DFT results

| Compound | Space group | System | Functional | Remark | Result | lab value |
|---|---|---|---|---|---|---|
| chromium disulfide | Fd-3m, No. 227 | spins antiparallel between neighbouring (001) planes | PBEsol | - | computed band gap 0.0 eV | - |
| InAlSe3 | Cm, No. 8 | - | vdW-DF-cx | - | computed smallest direct gap 1.293 eV | - |
| In2PSb | R3m | - | SevenNet-l3i5 (machine-learned potential) | - | elastic constant C44 17.11 GPa | - |
| 1T-HfSe2 | P-3m1 | +4.5% shear strain between [11-20] and [0001] | optB88-vdW | - | computed band gap 0.5 eV | unstrained HfSe2 (1T octahedral layered, P-3m1): band gap 1.13 eV |
| La3Pb | Pm-3m | - | PBEsol | - | lowest optical phonon at the zone centre (negative if imaginary) 79.42 cm⁻¹ | - |
| WMoGe2Si2 | Amm2, No. 38 | - | PBEsol | - | density of states within about 0.2 eV of the Fermi level 0.157 states/eV per atom | - |
| tin dioxide | P3221, No. 154 | - | HSE06 | - | computed smallest direct gap 3.356 eV | SnO2 (P42/mnm): band gap 3.6 eV (300 K, optical) |
| Ag3Al4 | I4/mmm | - | PET-OMAD-S (machine-learned potential) | without LO-TO splitting | highest zone-center phonon frequency 297 cm-1 | - |
| Li4SrSe2I2 | P4/mmm, No. 123 | - | PBEsol | - | lowest optical phonon at the zone centre (negative if imaginary) 21.85 cm⁻¹ | - |
| Cs2S3 | Cmc21 | - | TPSS | - | hole mass (harmonic mean over directions) 3.782 m_e | - |
| WMoO6 | P21/m, No. 11 | - | rev-vdW-DF2 | - | hole mass (harmonic mean over directions) 1.748 m_e | - |
| Mg3PAs | Pmm2 | +3% biaxial strain in the (010) plane | PBEsol | - | lattice constant a 4.358 Å; lattice constant b 4.267 Å; lattice constant c 6.385 Å; density 2.500 g/cm³; mean distance to the nearest neighbour 2.640 Å; shortest distance from As to its first shell of neighbours 2.649 Å | - |
| W4Ag3 | Fmm2, No. 42 | - | PBE | - | volume 17 Å³/atom | - |
| alpha-quartz-type carbon dioxide | - | pressure: 2.5 GPa | GLLB-SC | - | mean electron effective mass 1.26 m_e | - |
| PbZn2N2 | P2/m, No. 10 | - | r2SCAN+D3(BJ) | - | density of states within about 0.2 eV of the Fermi level 0.175 states/eV per atom | - |
| HfZrNbN3 | I4mm, No. 107 | (001)-plane biaxial strain: +1.6% | PBE | - | lattice constant a 3.244 Å; lattice constant c 13.53 Å; density 9.442 g/cm³; mean distance to the nearest neighbour 2.219 Å; shortest distance from N to its first shell of neighbours 2.152 Å; longest distance from N to its first shell of neighbours 2.354 Å | - |
| Tl5VF8 | R-3m, No. 166 | - | r2SCAN | - | largest spin moment on one atom 1.850 μB | - |
| Hf2SSe3 | P3m1, No. 156 | (0001)-plane biaxial strain: +2% | MACE-MPA-0+D3(BJ) (machine-learned potential) | - | volume 24 Å³/atom | - |
| face-centered cubic nickel | - | - | WC | - | volume 10 Å³/atom | volume 10.94 Å³/atom (293 K, diffraction) |
| Mg2ZnO3 | Immm | -2% biaxial strain in the (010) plane | WC | - | computed smallest direct gap 3.396 eV | - |
| BaSrIrO4 | I4mm | +2.4% biaxial strain in the (001) plane | PBEsol | - | lattice constant a 4.028 Å; lattice constant c 12.71 Å; density 7.750 g/cm³; mean distance to the nearest neighbour 2.155 Å; strain normal to the (001) plane -1.319 % | - |
| hafnium silicate | I41md, No. 109 | - | PBE | doubtful: it includes the strain energy of another functional's geometry | formation energy -2.9 eV/atom | HfSiO4 (hafnon (zircon structure), I41/amd): formation enthalpy -2050.6 kJ/mol, or -3.5422 eV/atom (298 K, drop solution calorimetry) |
| Ru2Ni2CuAl5 | P2/m, No. 10 | uniaxial strain ∥ [001]: +1.2% | PBEsol | - | density of states within about 0.2 eV of the Fermi level 0.347 states/eV per atom; energy relative to the unstrained cell 1.063 meV/atom | - |
| antimony(III) telluride | - | two-dimensional crystal, +1% in-plane biaxial strain | PBE | - | electron affinity 4.5 eV | - |
| PbSiGe2 | P-4m2 | on the lattice of SnSiGe2 | r2SCAN+rVV10 | doubtful | density of states within about 0.2 eV of the Fermi level 0.047 states/eV per atom | - |
| B3 aluminum phosphide | - | pressure: 1.5 GPa | PBEsol | - | volume 20 Å³/atom | - |
| Ag4GeCS6 | Cm, No. 8 | - | r2SCAN | without LO-TO splitting | highest zone-center phonon frequency 936 cm-1 | - |
| Sc2AgSnN4 | P-6m2, No. 187 | - | PET-MAD-S 1.6 (machine-learned potential) | without LO-TO splitting | highest zone-center phonon frequency 556 cm-1 | - |
| VTaNbO6 | C2/m, No. 12 | - | PBEsol | - | net magnetic moment 0.3 μB/atom | - |
| GeBiSbTe4 | - | two-dimensional crystal | r2SCAN | doubtful | electron affinity 4.6 eV | - |
| Zr2W3Ti3Si8 | Pmm2, No. 25 | - | PBE | - | longest distance from Si to its first shell of neighbours 3.136 Å | - |
| PbSnSeTe | R3m, No. 160 | pressure: 3 GPa | PBE | - | lowest optical phonon at the zone centre (negative if imaginary) 47.02 cm⁻¹ | - |